Computed values

diamond cubic Si (Fd-3m), interstitial B, net spin 0 μB at charge +1 and 1 μB at charge 0 / HSE06 + one-dimensional multiphonon theory (remark: one charge is never the lowest (negative U); the carrier changes its orbital on the way; from an extrapolated curve; other routes probably dominate; such values missed their lab check badly, and real capture can be far faster) / electron trapping cross-section at 300 K, direct multiphonon mechanism, trap charge +1 before capture: 8.3e-16 cm² / electron trapping cross-section at 150 K, direct multiphonon mechanism, trap charge +1 before capture: 9.7e-18 cm² / electron trapping cross-section at 450 K, direct multiphonon mechanism, trap charge +1 before capture: 3.1e-15 cm² / direct multiphonon rate coefficient for electron capture at T = 300 K into the defect with initial charge q = +1: 1.7e-08 cm³/s / activation energy of the electron capture cross-section near 300 K, charge state +1: 0.11 eV
the aqueous cleavage of the Si-C bond of Si(OH)3-C2H5 (a cluster model of a low-k film, as made or after a plasma) by HF, 3 further explicit waters, etchant at 1 mol/L, associative path / DLPNO-CCSD(T)/CBS//B3LYP-D4 plus ωB97M-V/SMD solvation (remark: this method missed its lab check) / Gibbs free energy barrier at 25 °C (largest rise from the reactants or any preceding minimum): 171.3 kJ/mol / log₁₀(k_TST/s⁻¹) per bond (25 °C, [etchant] = 1 M): -17.2
H(ads) on tetragonal MoSi2(112) with Si termination and 9.7 F(ads) per nm² already present, 1.24 nm² surface supercell / rev-vdW-DF2 (remark: the surface itself rearranges; may include a further rebuilding of the surface) / d_min(H–Si), adsorbate H to surface Si: 1.57 Å
AlH3I* + ScI2* → AlH2I* + ScHI2* on Al3Sc(111) (Al/Sc termination) / rev-vdW-DF2 (remark: the barrier may be too low, as DFT didn't follow the whole path) / Al-H separation at the saddle point for the dissociating bond: 2.28 Å / H-Sc separation at the saddle point for the nascent bond: 2.77 Å / transition-state imaginary-mode wavenumber with immobile slab atoms, sign dropped: 373 cm^-1 / q_ads(TS), net Bader charge: -1.06 e
cubic carbon (C) (Fd-3m), fluorine at a substitutional site (F(C)), charge state -1, 2 unpaired electrons, free-carrier scattering neglected, defect concentration 1 × 10²⁰ cm⁻³ / PBEsol (partly with r2SCAN force constants) + T-matrix and Boltzmann transport (remark: the same calculation in r2SCAN missed its lab check on dopants that give free carriers; leaves out scattering by the defect's spin or reorientation; from a small supercell, whose images affect the defect strongly) / average phonon-defect scattering rate at 4 THz: 0.69 ns⁻¹ / average phonon-defect scattering rate at 6 THz: 8.1 ns⁻¹ / average phonon-defect scattering rate at 8 THz: 250 ns⁻¹ / average phonon-defect scattering rate at 12 THz: 150 ns⁻¹ / average phonon-defect scattering rate at 16 THz: 130 ns⁻¹ / average phonon-defect scattering rate at 24 THz: 120 ns⁻¹
non-crystalline In–Ga–Zn oxide with [In]:[Ga]:[Zn] = 1:3:6, O atom (bonded to 1 Ga and 2 Zn at 1.82 to 1.92 Å), defect-free, melt-quenched sample 1 / r2SCAN (remark: such values missed their lab check; a learned potential made the glass) / ¹⁷O quadrupole coupling C_Q (eQV_zz/h): 5.78 MHz / EFG tensor asymmetry: 0.40
solid Mo(C20H30Si)H2 (C20H30Si has SMILES Cc1c(C)c(C)[c-]([Si](C)(C)[c-]2c(C)c(C)c(C)c2C)c1C), molecular crystal, space group P-1, 4 formula units per primitive cell, hypothetical packing copied from the W analogue / rev-vdW-DF2 / ρ: 1.419 g cm⁻³
isolated neutral P–Bi diatomic system, lowest state found, referenced to the free atoms / scalar-relativistic r2SCAN (remark: not checked against measurements) / energy relative to the separated atoms at R = 0.7 Å: 629.6 eV / energy relative to the separated atoms at R = 0.8 Å: 385.3 eV / energy relative to the separated atoms at R = 0.9 Å: 240.8 eV
bare Ru(0001) surface, 2,2,6,6-tetramethyl-3,5-heptanedione (enol) adsorbed, 1.57 nm² surface unit cell / optB88-vdW//r2SCAN+rVV10 (remark: not checked against measurements) / adsorption energy of the intact molecule, negative when bound: -1.85 eV
isolated neutral B–Ni diatomic system, lowest state found, referenced to the free atoms / scalar-relativistic ωB97M-V (remark: not checked against measurements) / energy relative to the separated atoms at R = 0.8 Å: 47.01 eV / energy relative to the separated atoms at R = 0.9 Å: 25.66 eV / energy relative to the separated atoms at R = 1 Å: 13.73 eV / energy relative to the separated atoms at R = 1.1 Å: 6.729 eV / energy relative to the separated atoms at R = 1.2 Å: 2.493 eV / energy relative to the separated atoms at R = 1.3 Å: -0.063 eV
non-crystalline In–Ga–Zn oxide with [In]:[Ga]:[Zn] = 10:1:1, In atom (bonded to 4 O and 1 H; to 6 O without the defect; 1.94 Å from the defect) at an O vacancy holding one H (charge +1; as H on metal; the missing O was bonded to 3 In; nearest metals In at 2.0 Å, In at 2.3 Å, In at 2.4 Å, In at 3.1 Å and In at 3.6 Å) / r2SCAN (remark: not checked against measurements; a learned potential made the glass; without the cell's charged background, about 0.2 eV higher per unit of positive charge; with the core hole its sign may differ) / initial-state chemical shift of the In 1s binding energy from its mean in the defect-free film: 0.48 eV / initial-state In 1s core-level binding energy shift relative to the same atom in the defect-free structure: 0.22 eV
TiI4* dissociation to TiI3* + I* on the TiN(100) surface exposing both N and Ti / rev-vdW-DF2 (remark: this method missed its lab check; an adsorbed state has a lower form, perhaps behind a barrier; DFT didn't follow the whole path) / barrier height from the adsorbed reactant to the transition state: 0.03 eV
non-crystalline In–Ga–Zn oxide with [In]:[Ga]:[Zn] = 5:1:3, 13 non-hydroxyl O atoms (those within 4 Å of the defect) at interstitial H (charge -1; as a hydroxyl; nearest metals Ga at 2.4 Å, Ga at 2.5 Å, In at 2.6 Å, Zn at 3.0 Å and In at 3.1 Å) / r2SCAN (remark: not checked against measurements; a learned potential made the glass; it may ionize in a larger cell; metals trap two of the electrons, and in HSE06 such forms are almost never as stable as charge +1; includes a lasting rearrangement of the glass; without the cell's charged background, about 0.2 eV higher per unit of positive charge) / mean O 1s ΔBE (initial state, same atoms, defective minus defect-free): 0.09 eV
interstitial oxygen in amorphous indium gallium oxide (In:Ga = 2:1), at a site where it rests at charge 0 as a peroxide ion, with O bonded to Ga at 2.03 Å, In at 2.17 Å, In at 2.58 Å, and O bonded to Ga at 2.13 Å, In at 2.23 Å, Fermi level at the conduction band minimum, against ½O2 / HISS (remark: a learned potential made the glass; not checked against measurements, and a related check on crystals missed; a single hole may be bound too weakly; one site in one model) / defect formation energy E^f[X^q] for q = -1: 0.53 eV
orthorhombic PdScSi (Pnma), r2SCAN-relaxed structure, b < a < c / r2SCAN / ρ₀λ product along a (constant mean free path approximation): 31.3 ×10⁻¹⁶ Ω m² / resistivity–mean free path product for transport along b, constant-λ approximation: 9.91 ×10⁻¹⁶ Ω m² / ρλ along the c axis at constant λ: 31.1 ×10⁻¹⁶ Ω m² / resistivity-mean free path product ρλ in the constant-λ approximation (from the orientationally averaged conductivity): 18.2 ×10⁻¹⁶ Ω m²
amorphous Al2O3 with 7.2 OH/nm², methanesulfonic acid adsorbed, 1.11 nm² surface unit cell / r2SCAN+rVV10 (remark: not checked against measurements; one patch of a glass that a learned potential made; the slab has a lower form) / adsorption energy of the intact molecule, negative when bound: -1.47 eV
tetragonal tungsten silicide (WSi2) (I4/mmm), cobalt diffusion via vacancies, on the Si sublattice, in a pair with one Si vacancy / optB86b-vdW on r2SCAN geometries (remark: not checked against measurements; may not be converged with the cell's size; the lone guest isn't fully relaxed) / solute–vacancy binding energy (positive = attractive): -0.15 eV
H* + TiHCl3* → H2* + TiCl3* on Al-terminated Al3Ti(110) / RPBE//rev-vdW-DF2 (remark: the saddle is only one stage's, and another may be higher; DFT didn't follow the whole path) / Ea relative to separately adsorbed reactants: 0.81 eV
(001) SnF4, ligand transfer F* + SiHCl(CH3)2 → Cl* + SiHF(CH3)2, which hands Cl to a top Sn atom (originally bonded to 6 F), surface unit cell of 1.65 nm² / transition-state theory on ωB97M-V//r2SCAN+rVV10 (remark: r2SCAN+rVV10 missed its lab check on barriers; a higher saddle may lie on the way) / log10 of the rate per empty site in s⁻¹ for gas-phase reactant at 1 Torr crossing the barrier at 150 °C: -4.0 / log10 of the rate per empty site in s⁻¹ for gas-phase reactant at 1 Torr crossing the barrier at 250 °C: -3.3 / log10 of the rate per empty site in s⁻¹ for gas-phase reactant at 1 Torr crossing the barrier at 350 °C: -2.8 / log10(k/s⁻¹) from the adsorbed state at 150 °C: 4.9 / log10(k/s⁻¹) from the adsorbed state at 250 °C: 6.4 / log10(k/s⁻¹) from the adsorbed state at 350 °C: 7.4
pristine surface of amorphous InGaZnO4, surface Zn atom (bonded to 3 O, and to F of the adsorbate; 1.6 Å below the adsorbate-free surface's top heavy atom) beside reacted NF3 (split into NO (with O from the slab, on O), F (on In and Zn) and 2 × F (on Ga)), at a coverage of 0.86/nm² / r2SCAN ΔSCF on r2SCAN+rVV10 geometries (remark: its lab check passed, but had no case like this; one small patch, and a learned potential made the glass; other products may be lower) / Zn 2p3/2 BE shift from the substrate signal: 0.95 eV / Zn 2p3/2 CLS in the initial-state approximation, relative to the substrate peak: 0.60 eV / core-hole screening contribution to the Zn 2p3/2 BE shift relative to the substrate signal: 0.35 eV
the aqueous oxidation of the Si-Ge bond of SiH(SiH3)2-GeH3 (a cluster model of SiGe) by HO2⁻, 3 further explicit waters, etchant at 1 mol/L, multistep oxidation / r2SCAN-D4/SMD//B3LYP-D4 (remark: this method missed its lab check; the change with temperature is unreliable; ωB97M-V's barriers for Ge and SiGe are far above those from measured etch rates) / log₁₀(k_TST/s⁻¹) per bond (80 °C, [etchant] = 1 M): 6.2
zincblende SiGe, germanium–silicon divacancy (V(Ge)–V(Si)), an ordered alloy, charge -3, spin 1/2, about C1 symmetry, nucleus: Si with 4 Ge at 2.41 to 2.45 Å, 5.69 Å from the atom with the most spin / r2SCAN on HSE06 geometries (remark: sensitive to the k-mesh; the isotropic part lacks core polarization) / isotropic part of the ²⁹Si hyperfine tensor: -38.8 MHz / ²⁹Si anisotropic HFCC A_aniso (A∥ = A_iso + 2A_aniso): -5.03 MHz
rhombohedral nickelous bromide (NiBr2) (R-3m) / RPBE//rev-vdW-DF2 (remark: open d shells are described poorly without a U; on a k-mesh that can miss the band edges) / computed band gap Eg: 0.99 eV [observed: band gap 3.5 eV (single crystal, 100 K, photoconductivity)]
gaseous AlH, name: aluminium monohydride / ωB97X-D3(BJ) / Al–H separation: 1.657 Å